Q: What does PBEsol give for Ca2FeNbO6 [P4/mmm]?
A: The net magnetization is 0.26 μB/atom.

Task: estimate the PBEsol result for RuCo$_2$Cu [Cm, no. 8] (+3% biaxial strain in the (100) plane, other dimensions held).
Answer: net magnetization 0.94 μB/atom

Q: What does vdW-DF-cx give for spinel FeCr2S4 [Fd-3m] (at 8 GPa)?
A: The net magnetization is 0.29 μB/atom.
In experiments on FeCr2S4 (Fd-3m), the net moment is 0.269 μB/atom (at 4.2 K, by magnetometry, on a single crystal).

Task: estimate the PBE result for half-Heusler MnCoSb [F-43m, no. 216].
Answer: net magnetization 1.07 μB/atom
In experiments on MnCoSb (F-43m), the saturation moment per atom is 1.4 μB (C1b).

Q: What does vdW-DF-C09 give for CrTaO$_4$ (chromium(III) tantalate) [I4$_1$md, no. 109] (+1.6% biaxial strain in the (110) plane)?
A: The net magnetization is 0.50 μB/atom.

Task: estimate the PBE result for V2SeTe3 [P-3m1].
Answer: net magnetization 0.29 μB/atom

Q: What does PBE give for CoAgCu$_6$ [P4/mmm, no. 123] (-3% biaxial strain in the (001) plane)?
A: The net magnetization is 0.15 μB/atom.

Q: What does PBE give for CeOTe [P3m1, no. 156] (-0.8% biaxial strain in the (11-20) plane)?
A: The net magnetization is 0.02 μB/atom.

Task: estimate the LDA result for Tm$_4$MgHgS$_8$ [F-43m, no. 216] (on the lattice of Tm4CdHgS8).
Answer: net magnetization 0.54 μB/atom

Task: estimate the PBE result for FeCo$_7$ [P4/mmm, no. 123] (-1.5% uniaxial strain along [100], other dimensions held).
Answer: net magnetization 1.71 μB/atom

Task: estimate the PBEsol result for MgMnTi$_4$O$_8$ [F-43m, no. 216].
Answer: net magnetization 0.24 μB/atom

Q: What does PBEsol give for ZrMo$_2$IrSi$_4$ [Pm, no. 6]?
A: The net magnetization is 0.07 μB/atom.